{"compound": "MnZr4N5", "space_group": "I4/m", "method": "r2SCAN", "maximum local magnetic moment [μB]": 4.00, "magnetization [T]": 0.00, "unsigned degree of spin polarisation at EF [%]": 0.00, "E(lowest non-FM order) − E(FM) [meV per magnetic atom]": -38}
{"compound": "Sr4Zn3Si3O13", "space_group": "P-43n", "method": "r2SCAN", "total magnetic moment per atom [Bohr magnetons per atom]": 0.00}
{"compound": "strontium ruthenium phosphide SrRu2P2", "space_group": "I4/mmm, #139", "system": "(0 0 1) slab, slab: large", "method": "r2SCAN", "adsorption energy E_ads of H at the r2SCAN level [eV]": 0.15, "*CH3 adsorption energy ΔE from r2SCAN [eV]": 0.88, "atomic hydrogen adsorption energy minus CH3 adsorption energy from the r²SCAN meta-GGA [eV]": -0.73}
{"compound": "zirconium titanium nitride ZrTi5N5", "space_group": "Cm, #8", "method": "r2SCAN", "compression modulus [GPa]": 236}
{"compound": "RaSrSi2N4", "space_group": "P21/c, #14", "method": "r²SCAN+rVV10", "volume per atom [Å³/atom]": 14.8}
{"compound": "intermetallic SrRh", "space_group": "Cmcm, #63", "method": "r2SCAN", "ΔHf [eV atom⁻¹]": -0.24}
{"compound": "PdHf8Ge4Te8", "space_group": "R-3m, #166", "method": "r2SCAN", "G [GPa]": 33, "Young's modulus [GPa]": 84}
{"compound": "InGa3(BO3)4", "space_group": "C2/c, #15", "method": "HSE06", "computed energy gap [eV]": 4.94}
{"compound": "tantalum tungsten nickel nitride Ta3WNi2N", "space_group": "Fd-3m, #227", "system": "partner: Ag(111)", "method": "r2SCAN", "work of adhesion at the interface with Ag(111) calculated with the r2SCAN functional [J/m²]": 2.86}
{"compound": "hafnium gallium tin nitride Hf4GaSn2N2", "space_group": "P-6m2, #187", "method": "r2SCAN", "energy relative to competing phases [meV/atom]": 108, "density of states at the Fermi level [per eV per atom]": 0.36}
{"compound": "Li2CdGeO4", "space_group": "I-42m, #121", "method": "r2SCAN", "volume per atom [Å³/atom]": 11.4, "experimental value": "Li2CdGeO4 (Pmn21): volume 11.65 Å³/atom (diffraction)"}
{"compound": "Mn2Cu2In3", "space_group": "Pnma", "method": "r2SCAN", "volume per atom [Å³/atom]": 18.3}